* As2Se3 in R-3m: r2SCAN+D4 ΔE_f -0.10 eV per atom; vs observed: As2Se3 (P21/c): formation enthalpy = -85.9 kJ/mol (at 298 K, by fluorine combustion calorimetry)
* BaZnBiAs in I4/mmm, interstitial P: r2SCAN+rVV10 binding energy for single-P insertion -1.02 eV, V(host + one P atom) − V(host) 24.2 Å^3, change in total cell magnetisation on addition of one phosphorus atom 0.00 μ_B
* Ga₂TeS₂(1 1 0) surface in No. 109: r2SCAN+rVV10 E_surf 0.66 J/m²
* rock-salt MgS in Fm-3m, N on S's site: the study of a defect (r2SCAN, against HSE06's band edges, with one trapped carrier's self-interaction removed) defect formation energy for a midgap Fermi level, minimized over the allowed atomic chemical potentials 1.08 eV
* lutetium yttrium oxide LuYO₃ in No. 194, neutral O vacancy: r2SCAN meta-GGA total magnetic moment change ΔM upon vacancy formation 0.00 μ_B
* iron cobalt germanide Fe₂Co₃Ge in No. 164: r2SCAN meta-GGA site magnetic moment (max.) 3.14 μ_B, net magnetization 1.84 T, unsigned degree of spin polarisation at E_F 71 %, magnetic energy difference ΔE = E_other − E_FM (lowest-energy other order) 99 meV per magnetic atom
* scandium tantalum nitride Sc₄TaN₅ in No. 71, (0 1 0) face: r2SCAN meta-GGA adsorption energy of intact H₂ (r²SCAN) -0.10 eV
* cadmium zinc oxide CdZn₂O₃ in No. 9: DD-r2SCANH with spin-orbit coupling theoretical VBM–CBM gap 2.04 eV
* lanthanum copper zinc oxide La₇Cu₁₆ZnO₃₂ in No. 1: HSE06 hybrid DFT theoretical VBM–CBM gap 1.57 eV
* CdAlSbS in No. 24: HSE06 hybrid DFT volume per atom 26.9 A^3/atom
* samarium sesquitelluride in No. 62: r2SCAN meta-GGA (remark: 4f moments left out) magnetic moment per atom 0.00 μB per atom
* monoclinic dysprosium(III) oxide: derived from the study of a defect (r2SCAN, against HSE06's band edges), and from the study of self-trapping (r2SCAN, with the carrier's self-interaction removed) energy change on substituting a proton for a hole -1.06 eV